Calculated properties

We ran PET-OMat-S (machine-learned potential) on La2TiVO6 [Fm-3m, cubic] and found that its longitudinal speed of sound in a polycrystal is 6.423 km/s, its transverse speed of sound in a polycrystal is 3.131 km/s and its elastic Debye temperature is 451.3 K.
When ZrTa [Cmmm, orthorhombic] is calculated with DFT-PBEsol, the longitudinal speed of sound in a polycrystal is 4.027 km/s, the transverse speed of sound in a polycrystal is 1.732 km/s and the elastic Debye temperature is 216.7 K.
We ran RPBE on NiCu2 [Fm-3m] and found that its longitudinal speed of sound in a polycrystal is 4.227 km/s, its transverse speed of sound in a polycrystal is 0.609 km/s and its elastic Debye temperature is 85.34 K.
When LaSrAlTiO6 [F-43m, cubic] is calculated with SevenNet-0 (machine-learned potential), the longitudinal speed of sound in a polycrystal is 7.388 km/s, the transverse speed of sound in a polycrystal is 4.172 km/s and the elastic Debye temperature is 609.5 K.
When Mn3Pd [Pm-3m, cubic] is calculated with SevenNet-l3i5 (machine-learned potential) (remark: not the ground state), the longitudinal speed of sound in a polycrystal is 6.411 km/s, the transverse speed of sound in a polycrystal is 2.617 km/s and the elastic Debye temperature is 386.4 K.
When In2GaAsSb2 [P3m1, trigonal] is calculated with DFT-r2SCAN (remark: doubtful: the k-mesh, or the interpolation on it, may be too coarse), the longitudinal speed of sound in a polycrystal is 3.687 km/s, the transverse speed of sound in a polycrystal is 1.844 km/s and the elastic Debye temperature is 196.3 K.
We ran SevenNet-0 (machine-learned potential) on YGa3N4 [Pm-3m] and found that its longitudinal speed of sound in a polycrystal is 7.249 km/s, its transverse speed of sound in a polycrystal is 3.981 km/s and its elastic Debye temperature is 586.7 K.
We ran r2SCAN+rVV10 on galena (PbS) [Fm-3m] (started as rocksalt) and found that its longitudinal speed of sound in a polycrystal is 3.721 km/s, its transverse speed of sound in a polycrystal is 2.091 km/s and its elastic Debye temperature is 233.1 K. As measured, it has a longitudinal speed of sound of 3450 m/s (300 K, ultrasonic pulse-echo), a transverse speed of sound of 2.049 km/s (295 K, Voigt-Reuss-Hill average of measured elastic constants) and a Debye temperature of 228 K.
We ran DFT (LDA) on rock-salt scandium mononitride and found that its longitudinal speed of sound in a polycrystal is 9.976 km/s, its transverse speed of sound in a polycrystal is 6.172 km/s and its elastic Debye temperature is 914.7 K. In experiments on it, the Debye temperature is 721 K.
When CoTi [Pm-3m, cubic] (fixed CoFe cell) is calculated with EAM (force field), the longitudinal speed of sound in a polycrystal is 7.734 km/s, the transverse speed of sound in a polycrystal is 3.362 km/s and the elastic Debye temperature is 502.8 K. As measured, unstrained CoTi (Pm-3m) has a Debye temperature of 400 K (from elastic constants, quoted from Siethoff).
We ran CHGNet 0.3.0 (machine-learned potential) on cubic lead zirconium oxide and found that its longitudinal speed of sound in a polycrystal is 5.453 km/s, its transverse speed of sound in a polycrystal is 2.313 km/s and its elastic Debye temperature is 316.1 K.
When double perovskite cesium sodium yttrium fluoride is calculated with PET-OMat-S (machine-learned potential), the longitudinal speed of sound in a polycrystal is 3.552 km/s, the transverse speed of sound in a polycrystal is 1.982 km/s and the elastic Debye temperature is 244.5 K.